Simulation summary

formula; symmetry; system; method; remark; result; expt.
V2S5; Cmmm; at 0.5 GPa; PBE; -; "lattice constant a 4.607 Å; lattice constant b 14.72 Å; lattice constant c 4.505 Å; density 2.851 g/cm³; mean distance to the nearest neighbour 2.264 Å; shortest distance from S to its first shell of neighbours 2.205 Å"; V2S5 (phase not stated) at ambient pressure: density 3 g/cm³ (288 to 298 K)
GeC; R-3m; -; LDA; -; "density 5.852 g/cm³; mean distance to the nearest neighbour 1.766 Å; lattice constant a 3.199 Å; lattice constant c 16.26 Å; mean distance from the Ge site to its 3 nearest neighbours 1.982 Å"; -
GeSi2C2Sn; P3m1; -; rev-vdW-DF2; -; energy of formation 0.05 eV per atom; -
CuCr2S2Te2; Cm; -2.25% isotropic strain within the (100) plane; PBEsol; -; "lattice constant a 12.70 Å; lattice constant b 7.103 Å; lattice constant c 7.202 Å; density 6.001 g/cm³; mean distance to the nearest neighbour 2.339 Å; shortest distance from Cu to its first shell of neighbours 2.162 Å"; -
Nb3Mo3PtAl; Pmm2; -; PET-MAD-S 1.6 (machine-learned potential); without LO-TO splitting; top optical phonon 322 cm⁻¹; -
Ge5Si3; P3m1; at p = 2 GPa; PBE; -; volume 21.9 Å³ per atom; -
YInN2; P4/mmm; in the YScN2 lattice; PET-MAD-S 1.6 (machine-learned potential); -; "shear modulus (Hill average) 120.5 GPa; Young's modulus (Hill average) 301.2 GPa; elastic constant C11 372.2 GPa; elastic constant C12 116.9 GPa; elastic constant C13 111.2 GPa; elastic constant C33 378.5 GPa"; -
HgZnS2; P63mc; on the lattice of HgZnSe2; PET-MAD-S 1.6 (machine-learned potential); -; "shear modulus (Hill average) 20.67 GPa; Young's modulus (Hill average) 50.87 GPa; elastic constant C11 56.68 GPa; elastic constant C12 20.90 GPa; elastic constant C13 13.17 GPa; elastic constant C33 76.22 GPa"; -
ScYN2; P2/m; -; PBEsol; -; energy of formation -1.93 eV per atom; -
Nb3Co3Ge2Si; P-62m; -3% biaxial strain in the (10-10) plane; LDA; -; net moment 0.00 μB per atom; -
MnNiPI; P3m1; -; PBEsol; doubtful: it includes the strain energy of another functional's geometry; energy of formation -0.10 eV per atom; -
KBe2BO3F2; R32; -0.8% uniaxial strain along [11-20]; mBJ; -; hole mass (harmonic mean over directions) 3.661 m_e; -
Nb3VC3Si; P3m1; -; PBE; -; volume 12.0 Å³ per atom; -
fcc Fe; -; -; PBE+D2; -; volume 9.9 Å³ per atom; volume 11.58 Å³/atom (diffraction)
InGa3PAs3; Pmm2; -; PBE; -; longest distance from In to its first shell of neighbours 2.648 Å; -
Al2GaN3; P3m1; -; PBEsol; -; volume 10.8 Å³ per atom; -
Sr3NiRuO6; R-3c; -; PBE+U; -; volume 13.8 Å³ per atom; -
AgGaTe2; C2/m; -; PBE; doubtful: it relaxed to a cell whose proportions differ from the given one's by over 8%; volume 25.2 Å³ per atom; AgGaTe2 (I-42d): volume 29.51 Å³/atom (diffraction)
K5RbS6; Amm2; -4.5% biaxial strain in the (100) plane; PBE; -; volume 30.7 Å³ per atom; -
Mg3PAs; Cmme; -; HSE06; -; calculated band gap 1.13 eV; -
H2HgSnO4; Pmc21; -1% biaxial strain in the (001) plane; PBEsol; -; volume 10.8 Å³ per atom; -
Ca2ZrTiO6; P4/mmm; -; PBEsol; -; "density 4.148 g/cm³; mean distance to the nearest neighbour 2.103 Å; lattice constant a 3.992 Å; lattice constant c 7.918 Å; mean distance from the Ca site to its 12 nearest neighbours 2.817 Å"; -
cubic Mg2Ge; -; -; PBE; -; lowest optical phonon at the zone centre (negative if imaginary) 209.2 cm⁻¹; -
LaRh2B2C; I4/mmm; -; SevenNet-l3i5 (machine-learned potential); -; volume 13.2 Å³ per atom; -
alpha-ZrSi; -; -; LDA; -; density of states within about 0.2 eV of the Fermi level 0.257 states/eV per atom; -
Cu2WS4; -; 2D sheet; PET-OMat-S (machine-learned potential); without LO-TO splitting; top optical phonon 441 cm⁻¹; -
Al3PSb2; I4/mmm; -; PET-OMAD-S (machine-learned potential); -; energy of formation -0.04 eV per atom; -
SnGe3C4; Pm; -; PBE; -; "lattice constant a 5.786 Å; lattice constant b 3.335 Å; lattice constant c 6.010 Å; density 5.817 g/cm³; mean distance to the nearest neighbour 1.812 Å"; -
anatase HfO2; -; +3.6% [110]/[001] shear strain; HSE06@PBE; -; calculated smallest direct gap 6.582 eV; unstrained HfO2 (phase not stated): smallest direct gap 5.9 eV
GeSi7; Pmm2; at p = 3 GPa; PBEsol; -; "lattice constant a 3.827 Å; lattice constant b 7.652 Å; lattice constant c 5.392 Å; density 2.831 g/cm³; mean distance to the nearest neighbour 2.333 Å; shortest distance from Ge to its first shell of neighbours 2.363 Å"; -
YGa2AlN4; P3m1; -; PET-OMAD-S (machine-learned potential); -; energy of formation -0.92 eV per atom; -
rock-salt YSe; Fm-3m; -; LDA (VWN); -; "density of states within about 0.2 eV of the Fermi level 0.494 states/eV per atom; mean Fermi velocity 8.494 10⁵ m/s; Drude plasma energy (mean over directions) 6.505 eV; resistivity times mean free path, ρλ (mean over directions) 10.51 10⁻¹⁶ Ω m²"; -